DFT results

| formula | symmetry | case | observed | theory | remark | result |
|---|---|---|---|---|---|---|
| Mg₃Y₃PdAuCu | P3, no. 143 | neutral Au interstitial (Auᵢ), 27-atom host supercell | - | SG4 | - | density of states N(E) averaged over approximately EF ± 0.4 eV 0.710 states/eV per atom |
| AgInHfS3 | Cmcm | (010) surface, 15.0 Å film | - | DFT-HSE06 | - | ionization potential 5.11 eV |
| (0 0 1)-oriented Rh₂ZnIn₅ surface | P4₂/m, no. 84 | film thickness 10.7 Å | - | vdW-DF3-opt2 | - | density of states N(E) averaged over approximately EF ± 0.2 eV 0.503 states/eV per atom |
| Au8In2Ge | Immm | (001) surface, 11.8 Å film | - | TM | doubtful | density of states N(E) averaged over approximately EF ± 0.2 eV 0.389 states/eV per atom |
| (1 0 0)-oriented LaPtAuSi₂ surface | P4/nmm, no. 129 | film thickness 6.5 Å | - | HISS+SOC | - | density of states N(E) averaged over approximately EF ± 0.2 eV 0.388 states/eV per atom |
| BaAgVTe3 | P21/m | (001) surface, 9.5 Å film | - | HISS | - | ionization potential 5.47 eV |
| VPdNi₄ | F-43m, no. 216 | neutral N interstitial (Nᵢ), 24-atom host supercell | - | DFT-HSE06 | - | density of states N(E) averaged over approximately EF ± 0.4 eV 0.578 states/eV per atom |
| YPdNiIn | - | (110) film, t ≈ 9 Å, outermost In atoms replaced with Tl | - | HISS+SOC | - | density of states N(E) averaged over approximately EF ± 0.2 eV 0.420 states/eV per atom |
| cubic mercury telluride | F-43m, no. 216 | Sn replacing Hg (Sn_Hg), 1 out of 16 | - | DFT-PBEsol | - | energy of substitution 0.65 eV |
| CsMoO3 | P21/m | (110) surface, 8.0 Å film | - | TASK | - | largest local magnetic moment (spin contribution) 1.028 μ_B |
| 2H-tungsten diselenide | - | Rh replacing W (Rh_W), 1 out of 8 | - | DFT (LDA) | doubtful: it includes the strain energy of another functional's geometry | energy of substitution 2.47 eV |
| gadolinium niobate | C2/c, no. 15 | Ru replacing Nb (Ru_Nb), 1 out of 4 | GdNbO4 (C2/c): optical gap 4.93 eV (from a fit that allows for excitons, at an unstated temperature, by diffuse reflectance, on a powder) | DFT-r2SCAN | doubtful: a missing or small moment may come from starting with too little spin, or none | calculated largest Eg near the Fermi energy 1.122 eV; calculated HOMO-LUMO gap 0.469 eV |
| Cd₂SPo | I-42d, no. 122 | - | - | PET-MAD-S 1.6 (machine-learned potential) | - | Voigt–Reuss–Hill shear modulus 13.48 GPa; VRH Young's modulus 36.81 GPa; C11 56.52 GPa; C12 39.97 GPa; C13 40.44 GPa; C33 55.12 GPa |
| (11-20)-oriented Al₄PAs₃ surface | P3m1, no. 156 | film thickness 4.0 Å | - | DFT-HSE06 | - | ionization potential 6.26 eV |
| BaIrGa₂ | P6₃/mmc, no. 194 | - | - | optB88-vdW | - | density of states N(E) averaged over approximately EF ± 0.4 eV 0.694 states/eV per atom |
| MgIrNiGa | F-43m | Pd substituting for Ni, 1 in 8 | - | DFT-r2SCAN | - | density of states N(E) averaged over approximately EF ± 0.4 eV 0.382 states/eV per atom |